Simulation summary

## InSb
optB88-vdW results
remark: doubtful: the k-mesh, or the interpolation on it, may be too coarse
longitudinal wave speed cL in a polycrystal: 3.280 km s⁻¹
S-wave velocity of the polycrystalline material: 1.637 km s⁻¹
θD^el: 164.4 K
experiment: longitudinal speed of sound 3.7 km/s, transverse speed of sound 1.91 km/s (293 K), Debye temperature 202 K

## rock-salt LiCl
DFT (LDA) results
longitudinal wave speed cL in a polycrystal: 6.010 km s⁻¹
S-wave velocity of the polycrystalline material: 3.619 km s⁻¹
θD^el: 478.9 K
experiment: longitudinal speed of sound 5.26 km/s (298 K), transverse speed of sound 3.058 km/s (298 K), Debye temperature 422 K

## HgMg2CdSTe3 in Pmm2
DFT-PBE results
longitudinal wave speed cL in a polycrystal: 3.327 km s⁻¹
S-wave velocity of the polycrystalline material: 1.658 km s⁻¹
θD^el: 173.5 K

## cubic InN
PET-OMat-S (machine-learned potential) results
longitudinal wave speed cL in a polycrystal: 5.401 km s⁻¹
S-wave velocity of the polycrystalline material: 2.888 km s⁻¹
θD^el: 380.3 K
experiment: InN (P63mc): Debye temperature 660 K (calorimetric, fit over narrow temperature range, heat capacity Debye fit)